{"formula": "Na2Dy2Cu4Sc2S9", "sg": "C2/m", "xc": "DFT-r2SCAN", "remark": "4f moments left out", "magnetic moment [Bohr magnetons per atom]": 0.0}
{"formula": "Heusler Co2TiSn", "xc": "DFT-r2SCAN", "magnetic moment [Bohr magnetons per atom]": 0.5, "measured": "saturation moment per atom 0.4925 μB (L2_1 Heusler, 5 K, SQUID magnetometry)"}
{"formula": "Zr9SnTe17", "sg": "P3m1", "xc": "DFT-r2SCAN", "magnetic moment [Bohr magnetons per atom]": 0.0}
{"formula": "NaLiHfN2", "sg": "P3m1", "xc": "DFT-r2SCAN", "magnetic moment [Bohr magnetons per atom]": 0.0}
{"formula": "LiAlGe2Se4", "sg": "P21/c", "xc": "r²SCAN+D4", "magnetic moment [Bohr magnetons per atom]": 0.0}
{"formula": "Be2Si2C3", "sg": "P42/nmc", "xc": "r²SCAN+rVV10", "magnetic moment [Bohr magnetons per atom]": 0.0}
{"formula": "Ba3Sc2O5I2", "sg": "I4/mmm", "xc": "DFT-r2SCAN", "magnetic moment [Bohr magnetons per atom]": 0.0}
{"formula": "Rb3Y18Sn4Se17", "sg": "P1", "xc": "DFT-r2SCAN", "magnetic moment [Bohr magnetons per atom]": 0.0}
{"formula": "rhombohedral chromic chloride", "sg": "R-3", "xc": "r²SCAN+rVV10", "remark": "the magnetic order is undecided", "magnetic moment [Bohr magnetons per atom]": 0.8, "measured": "saturation moment per atom 0.72 μB (in a saturating field, magnetometry)"}
{"formula": "Sr7Pt4Ag2Sb6Cl2", "sg": "R-3m", "xc": "r²SCAN+rVV10", "magnetic moment [Bohr magnetons per atom]": 0.0}
{"formula": "Nb2Co3Ge", "sg": "P63/mmc", "xc": "DFT-r2SCAN", "magnetic moment [Bohr magnetons per atom]": 1.1}
{"formula": "CsW6O16F5", "sg": "P1", "xc": "HSE06+D3", "magnetic moment [Bohr magnetons per atom]": 0.0}